Simulation summary

hybrid DFT (HSE06) gives scheelite-type calcium molybdate in I4₁/a, No. 88 (under +4.5% shear between [110] and [001]) (remark: doubtful) a directionally averaged hole effective mass (harmonic mean) of 2.145 m_0. PET-MAD-S 1.6 (machine-learned potential) gives LaTiP2 in R-3m a volume per atom of 21 A^3/atom. SevenNet-0 (machine-learned potential) predicts that RhCo3Ni2Ga6 in I4/mmm (-3% biaxial strain in the (110) plane) has an energy relative to the unstrained structure of 3.098 meV/atom and a mean biaxial stress (tension positive) of -1.298 GPa. MACE-MPA-0 (machine-learned potential) predicts that rhombohedral HgLi₄P₂ in R3̄m, No. 166 has a K0 of 36 GPa. DFT (r2SCAN) gives rhombohedral AlGaIn₅P₇ in R3m, No. 160 (-2.4% equibiaxial strain in (0001)) a CBM effective mass of 0.13 m_0. When C6H4BrNO (P21/c) at ambient pressure is measured, the volume is 12.52 Å³/atom (290 K, diffraction). rVV10 gives monoclinic C₆H₄BrNO in P2₁/c, No. 14 (at 6 GPa) a volume per atom of 9 A^3/atom. DFT (LDA) predicts that ZrAl3-type InPd₃ (+1.5% [001] uniaxial strain) (remark: doubtful: the average over energy may be far from the value at the Fermi level itself, and can even change the other way) has a DOS near EF (about ±0.2 eV) of 0.503 states/eV per atom. PET-OMat-S (machine-learned potential) predicts that orthorhombic Al₄Cu₂Rh in Cmmm, No. 65 (-1% equibiaxial strain in (001)) has an energy relative to the unstrained structure of 2.532 meV/atom and a mean biaxial stress (tension positive) of -2.813 GPa. rVV10 gives monoclinic C₄H₆O₂ in P2₁/c, No. 14 (at 1.5 GPa) a directionally averaged hole effective mass (harmonic mean) of 3.579 m_0. PBEsol+DMFT predicts that orthorhombic V₃CP in Cmcm, No. 63 (-0.5% equibiaxial strain in (001)) has a calculated VBM–CBM gap of 0.0 eV. SevenNet-l3i5 (machine-learned potential) gives tetragonal MnMg₇O₈ in P4/mmm, No. 123 an elastic stiffness constant C44 of 98.80 GPa, a ν (Hill average) of 0.210, a polycrystalline longitudinal sound velocity of 7.830 km/s, a transverse acoustic velocity vT in polycrystalline form of 4.742 km/s and a Debye temperature (elastic) of 726.6 K. DFT (PBEsol) gives hexagonal Sc₂NaRbS₄ in P6̄m2, No. 187 a volume per atom of 22 A^3/atom.